Simulation summary

Hf$_2$Ti$_2$BiSb(100) surface (space group I4mm, no. 107), 5.9 Å slab / DFT (r2SCAN) (remark: doubtful: the cells may differ in a second way, such as a distortion that only some of them made, so their differences needn't come from the stated change) / surface energy per unit area 1.60 J m⁻²
MoP$_2$ (space group Cmc2$_1$, no. 36), point defect Ti$_{\mathrm{Mo}}$, 1/12 substitution / DFT (r2SCAN) / length of lattice vector a 3.180 Å / b 11.20 Å / cell length c 4.997 Å / avg. dopant–NN distance (7 neighbors) 2.516 Å / lattice volume change on a per-atom basis 0.481 %
BaSr$_3$O$_8$ (space group Pmm2, no. 25) / DFT-PBEsol / harmonic mean of the directional hole effective masses 2.176 m₀ / optical transition energy (median) 9.347 eV
Ge$_3$O$_4$(010) surface (space group Pbam, no. 55), 16.7 Å slab / r2SCAN+rVV10 / electron affinity 3.97 eV
ScNb2O6 (space group P21/c), (001) surface, 8.5 Å film / hybrid DFT (HSE06) / workfunction 4.15 eV
Sr3Fe3Si2NbO14 (space group P321) / r2SCAN+rVV10 (remark: not the ground state) / largest atomic spin magnetic moment 3.886 μ_B [experiment: ordered moment 3.87 μB (for Fe, 1.8 K, neutron powder diffraction)]
TaNb2SiC4 (space group P3m1), neutral Ta-on-Si antisite, 32-atom cell / DFT (LDA) / DOS within ~0.4 eV of E$_F$ 0.407 states/eV per atom
LaRhSb2 (space group P4/nmm), (101) surface, 12.0 Å film / rev-vdW-DF2 / DOS within ~0.2 eV of E$_F$ 0.588 states/eV per atom
In$_2$AlP$_3$(010) surface (space group Cm, no. 8), 6.1 Å slab / PBEsol+D3(BJ) (remark: doubtful: it includes the strain energy of another functional's geometry) / surface energy per unit area 1.10 J m⁻²
ZrNb$_2$CN$_2$ (space group P$\bar{3}$m1, no. 164) / DFT-PBEsol / DOS within ~0.2 eV of E$_F$ 0.391 states/eV per atom / G$_{VRH}$ 174.6 GPa / VRH Young's modulus 438.8 GPa / elastic stiffness constant C$_{11}$ 519.0 GPa / elastic stiffness constant C$_{12}$ 158.8 GPa / elastic stiffness constant C$_{13}$ 218.5 GPa
BaIrIn2 (space group Cmcm), (001) surface, 16.1 Å film / hybrid DFT (HSE06) / calculated E$_g$ 0.00 eV
AgCoF$_4$ (space group Cmmm, no. 65) / DFT (r2SCAN) (remark: not the ground state; doubtful) / effective mass of electrons 1.74 m₀
K2NiF4-type Ca2SiO4 (space group I4/mmm), Y substituting for Ca, 1 in 10 / DFT (r2SCAN) / length of lattice vector a 3.558 Å / cell length c 11.70 Å / avg. dopant–NN distance (9 neighbors) 2.457 Å / lattice volume change on a per-atom basis 0.036 %
Ti$_3$V, (110) slab, thickness ≈ 11 Å / DFT-PBEsol / workfunction 3.42 eV
SiSn (space group P-3m1), (10-10) surface, 11.0 Å film, hydrogen-capped / DFT (LDA) (remark: doubtful: it includes the strain energy of another functional's geometry) / excess energy per unit surface area vs. the bulk and free H$_2$ molecules 0.180 J m⁻²
CdSnZn$_2$O$_4$ (space group Pm, no. 6), point defect In$_{\mathrm{Cd}}$, 1/4 substitution / DFT (LDA) (remark: doubtful) / net spin magnetisation per cell 0.002 μ_B / largest atomic spin magnetic moment 0.000 μ_B